With BLYP+D3, we obtain for Ge_Si in Au3RbSi [R3] (1 of 7 replaced) (remark: doubtful: it includes the strain energy of another functional's geometry) an energy of substitution of 0.35 eV.
Calculations on CaIrMg2 [Cmcm] with DFT (r2SCAN) yield a cell volume per atom of 22.0 Å³/atom.
With DFT (r2SCAN), we obtain for a (001)-oriented chromium antimony trisulfide surface [Pnma] (18.8 Å slab) an ionization energy of 5.40 eV.
Calculations on Cl_F (site 2 of 4) in barium tetrafluorobromate [I-4] (1 of 32 replaced) with DFT (LDA) (remark: doubtful: it includes the strain energy of another functional's geometry) yield an energy of substitution of 1.96 eV.
With PET-OMat-S (machine-learned potential), we obtain for CuLa2Pd [Amm2] a cell volume per atom of 25.7 Å³/atom.
With DFT (PBEsol), we obtain for neutral V_Sr in In3Sr2 [Fdd2] (indium-rich, 30 atoms/cell) an energy of formation of 1.37 eV.
With DFT (r2SCAN), we obtain for Cd substituting for Sn in Pt6PdSn [P4/mmm] (1 in 4) an a of 3.977 Å, a c-axis length of 7.926 Å, a mean distance between the dopant and its 12 nearest neighbours of 2.825 Å and a ΔV_atom/V_atom of -0.220 %.
With TM, we obtain for P_Be in zinc-blende beryllium selenide [F-43m] (1 of 27 replaced) (remark: doubtful: the moment doesn't fit the electron count, so bands are partly filled on this k-mesh) a calculated maximum gap around the Fermi energy of 0.864 eV and a calculated gap between the highest occupied and lowest unoccupied levels of 0.000 eV. In experiments on undoped BeSe (adamantine, F-43m), the band gap is 4.3 eV (300 K).
Calculations on Cu_Pt in AgPt2Zr [I4/mmm] (1 of 16 replaced) with DFT (r2SCAN) yield an a of 4.094 Å, a c-axis length of 7.986 Å, a mean distance between the dopant and its 12 nearest neighbours of 2.854 Å and a ΔV_atom/V_atom of -0.370 %.
Calculations on Ga_Ge in Ge2MoSi4Ti2 [C222] (1 of 8 replaced) with DFT (r2SCAN) yield a density of states within about 0.4 eV of the Fermi energy of 0.306 states/eV per atom.
Calculations on a (100)-oriented Rh4SbZn3 surface [I4/mmm] (6.5 Å slab) with hybrid DFT (HSE06) yield a workfunction of 4.61 eV.
Calculations on a (100)-oriented Cd4HgTe5 surface [I-4m2] (4.6 Å slab) with hybrid DFT (HSE06) yield a surface energy σ of 0.17 J/m2.
With DFT (r2SCAN), we obtain for the (110) surface of CoAgCu4 [P4mm] (7.3 Å film) (remark: doubtful) a spin polarization near the Fermi level of -17.24 %.
Calculations on a (100)-oriented FrTe2V surface [C2/c] (11.3 Å slab) with DFT (r2SCAN) yield a workfunction of 3.63 eV.
Calculations on Ca2MgCoRh [C2/c] with hybrid DFT (HSE06) yield a calculated Eg of 0.00 eV.
Calculations on a (001)-oriented Al5V4 surface [I4/mmm] (7.1 Å slab) with DFT (LDA) (remark: doubtful: it includes the strain energy of another functional's geometry) yield a surface energy σ of 1.98 J/m2.
With DFT (r2SCAN), we obtain for a (010)-oriented Pb5S2SeTe2 surface [C2/m] (4.4 Å slab) an electron affinity (EA) of 3.18 eV.
Calculations on a free-standing 2D crystal of MnS4Sn [P2/m] (3 ML) with rVV10 yield a mean NN distance of 2.427 Å, a geometric thickness (center to center of the outermost atoms) of 13.94 Å and an avg. interlayer spacing of 5.545 Å.
Calculations on a thin film exposing the (100) face of Al3BaZn (thickness ≈ 13 Å, Cd substituted for the outermost Zn) with DFT (PBEsol) yield a mean NN distance of 2.814 Å, a geometric thickness (center to center of the outermost atoms) of 11.59 Å and a nearest-neighbour separation between a substitutional atom and the host film of 2.693 Å.
With hybrid DFT (HSE06), we obtain for Y_Sc (next to 12 Al, 1 Hf and 3 Sc) in Al8HfSc3 [R3m] (1 of 12 replaced) a density of states within about 0.4 eV of the Fermi energy of 0.367 states/eV per atom.
Calculations on Au_Pt in Ge2Hf6Pt [P31m] (1 of 6 replaced) with mBEEF (remark: doubtful: it includes the strain energy of another functional's geometry) yield an energy of substitution of 1.32 eV.
Calculations on Mo_Nb in CN2NbTa2 [P3m1] (1 of 4 replaced) with r2SCAN+SOC yield an energy of substitution of 0.44 eV.
With DFT (r2SCAN), we obtain for FeMo3S4 [P-1] an a of 6.480 Å, a lattice constant b of 6.523 Å, a c-axis length of 6.531 Å, a volumetric mass density of 5.767 g/cm^3, a mean NN distance of 2.408 Å and an average distance from Mo to its 9 nearest neighbors of 2.567 Å. In experiments on it, a = 6.502, b = 6.466, c = 6.481 Å (diffraction structure determination, on the paper's own axes).
Calculations on a (100)-oriented AgAlSe4Zn2 surface [I-42m] (14.4 Å slab) with DFT (PBEsol) yield a surface energy σ of 0.65 J/m2.